Computed values

Calculations on Heusler VMn2Al(1 1 0) surface (t_film = 4.1 Å) with DFT (PBEsol) (remark: doubtful) yield a density of states within about 0.2 eV of the Fermi energy of 0.870 states/eV per atom, a spin polarization near the Fermi level of -42.27 % and a maximum local spin moment of 2.158 μ_B.

Calculations on Sb substituting for Te (site 2 of 3) in W2SeTe3 in P3m1 (1 in 12) with DFT-LDA (remark: doubtful: it includes the strain energy of another functional's geometry) yield a ΔE_sub of 1.01 eV.

With AM05, we obtain for TiAu2(0 0 1) surface in I4/mmm (t_film = 16.9 Å) a density of states within about 0.2 eV of the Fermi energy of 1.006 states/eV per atom, a spin polarization near the Fermi level of 8.78 % and a maximum local spin moment of 0.290 μ_B.

With DFT (PBEsol), we obtain for ZrWTe8(1 0 0) surface in P422 (t_film = 19.4 Å) a density of states within about 0.2 eV of the Fermi energy of 0.522 states/eV per atom.

Calculations on WMo3 in Cmmm with WC (remark: doubtful: it includes the strain energy of another functional's geometry) yield a heat of formation of 0.00 eV atom⁻¹.

With HSE06 hybrid DFT, we obtain for a neutral Cu-on-Br antisite (CuBr) (4-fold site) in CsCu2Br3 in Cmcm (24-atom host supercell) a calculated largest spacing between adjacent energy levels near the Fermi level of 3.219 eV and a calculated E_LUMO − E_HOMO of 3.219 eV. In experiments on undoped CsCu2Br3 (Cmcm), the optical gap is 3.89 eV (powder, photoluminescence excitation peak at room temperature).

Calculations on Sn at the Bi position (SnBi) in Th5Bi3 in P6_3/mcm (doped with 16.7% tin) with DFT (PBEsol) yield a density of states within about 0.4 eV of the Fermi energy of 1.179 states/eV per atom.

Calculations on a neutral O-site vacancy (VO) (next to 1 Ge and 2 Mg) in MgGeO3 in C2/m (30-atom host supercell) with mBJ yield a calculated largest spacing between adjacent energy levels near the Fermi level of 4.272 eV and a calculated E_LUMO − E_HOMO of 4.272 eV. When undoped MgGeO3 (Pbca) is measured, the optical gap is 5.68 eV (polycrystal, 295 K, diffuse reflectance).

With DFT (PBEsol), we obtain for the (100) surface of PtGe4 in P4/nbm (12.0 Å film) an electron work function of 4.63 eV.

Calculations on ThRhAl(10-10) surface in P-62m (t_film = 6.1 Å) with r2SCAN meta-GGA yield a surface energy per unit area of 1.51 J m⁻².

With r²SCAN+D3(BJ), we obtain for Nb at the Hf position (NbHf) (next to 4 Se and 2 Te) in ordered HfTe0.5Se1.5 in P-3m1 (doped with 12.5% niobium) a density of states within about 0.4 eV of the Fermi energy of 0.192 states/eV per atom.

With SevenNet-0 (machine-learned potential), we obtain for CaMgRh4O8 in F-43m a bulk modulus B0 of 153 GPa.